Compound	Symmetry	System	Functional	Remark	Result	experimental value
α-trisilicon tetranitride	-	-	GGA-PBE	-	calculated maximum bandgap in the neighbourhood of the Fermi energy 4.723 eV; calculated HOMO-LUMO energy gap ΔE_HL 4.723 eV	optical gap = 5.6 eV (powder, diffuse reflectance edge)
Al2GaIn2P5	R3m	(11-20) slab, slab thickness = 8.0 Å	GGA-PBEsol	-	electron affinity (EA) 4.13 eV	-
AlSrGe	P-6m2	(11-20) slab, slab thickness = 4.3 Å	PET-MAD-S 1.6 (machine-learned potential)	-	surface formation energy 0.88 J m⁻²	-
Cr2Rb3Cl9	P63/mmc	point defect Ta_{Cr}, substituted fraction x = 1/4	r2SCAN+rVV10	-	net μ_spin per cell 11 μ_B; maximum site-projected spin moment 2.956 μ_B	-
InAlPSb	P3m1	-	PET-OMat-S (machine-learned potential)	-	atomic volume 28.2 Å3/atom	-
GaBAl2N4	Pm	-	GGA-PBEsol	-	mass density 4.173 g cm⁻³; average nearest-neighbor distance ⟨d_NN⟩ 1.737 Å; a 4.855 Å; b-axis lattice constant 2.998 Å; c 5.210 Å; ∠(a, c) of the conventional cell 90.19 °	-
2H-aluminium nitride	-	point defect C_{N}, substituted fraction x = 1/18	LDA	-	a 3.114 Å; c 4.938 Å; mean distance between the dopant and its 4 nearest neighbours 1.942 Å; atomic volume change ΔΩ/Ω_0 0.970 %	-
Ni3Co4VSi4	Pm	-	GGA-PBE	-	electronic density of states near the Fermi level (within about 0.4 eV) 0.816 states/eV per atom	-
MgZn5S3Se3	P3m1	neutral Se vacancy (site 3 of 3), 36-atom cell	GGA-PBEsol	-	mean outward NN displacement Δr around the defect -0.321 Å; maximum host-atom displacement Δr_max 0.649 Å	-
Ti2SiGe	C2/m	Ga substituting for Si, 1 in 7	r²SCAN	-	a 5.703 Å; b-axis lattice constant 7.597 Å; c 2.854 Å; mean distance between the dopant and its 12 nearest neighbours 2.814 Å; atomic volume change ΔΩ/Ω_0 -0.006 %	-
AuTlSe2	I-4m2	(100) surface, 9.2 Å film	LDA	-	E_vac − E_F 4.90 eV	-
indium monobismuthide	P63/mmc	-	GGA-PBEsol	-	electronic density of states near the Fermi level (within about 0.2 eV) 0.593 states/eV per atom	-
TiHfS2Se2	Cm	two-dimensional crystal, 2-layer stack	GGA-PBE	doubtful	electronic density of states near the Fermi level (within about 0.2 eV) 0.086 states/eV per atom	-
GaInP2	Cm	-	GGA-PBEsol	doubtful	m_e* 0.22 m_e	GaInP2 (alloy, F-43m): electron mass = 0.092 m_e (film, optically detected cyclotron resonance)
AgO4I	I-42m	(110) surface, 14.7 Å film	SevenNet-l3i5 (machine-learned potential)	-	surface formation energy 0.03 J m⁻²	-
Ge2SeTe	P21/m	-	rev-vdW-DF2	-	E_f -0.16 eV atom⁻¹	-
Na3SbSe2S2	Fmm2	-	AM05	doubtful: it includes the strain energy of another functional's geometry	E_f -0.71 eV atom⁻¹	-
AlGaIn2Sb4	Cm	-	GGA-PBE	-	E_f -0.13 eV atom⁻¹	-
zirconium triselenide	P21/m	-	r²SCAN	-	electronic density of states near the Fermi level (within about 0.4 eV) 0.035 states/eV per atom	-
AlB4N3P2	Cm	neutral Al-on-P antisite (4-fold site), 30-atom cell	GGA-PBEsol	-	electronic density of states near the Fermi level (within about 0.4 eV) 0.052 states/eV per atom	-
FeAgAs	P4/nmm	(001) slab, slab thickness = 18.0 Å	GGA-PBEsol	doubtful	average nearest-neighbor distance ⟨d_NN⟩ 2.435 Å; slab thickness between the outermost nuclei 15.88 Å; minimum distance between any two atoms 2.325 Å	-
AlGa2N3	Immm	point defect Ti_{Ga}, substituted fraction x = 1/10	GGA-PBEsol	doubtful: the moment doesn't fit the electron count, so bands are partly filled on this k-mesh	calculated maximum bandgap in the neighbourhood of the Fermi energy 1.661 eV; calculated HOMO-LUMO energy gap ΔE_HL 0.000 eV	AlGa2N3 (alloy, P63mc): band gap = 4.09 eV (film, photoluminescence peak)
Mo4S5Se3	P3m1	point defect Mo_{Se}^0 (site 3 of 3), 36-atom simulation cell	HSEsol	-	calculated maximum bandgap in the neighbourhood of the Fermi energy 0.285 eV; calculated HOMO-LUMO energy gap ΔE_HL 0.285 eV; net μ_spin per cell 2 μ_B; maximum site-projected spin moment 2.230 μ_B	-
yttrium hafnate	C2/m	(010) slab, slab thickness = 9.4 Å	HSE03	-	electron affinity (EA) 1.86 eV	-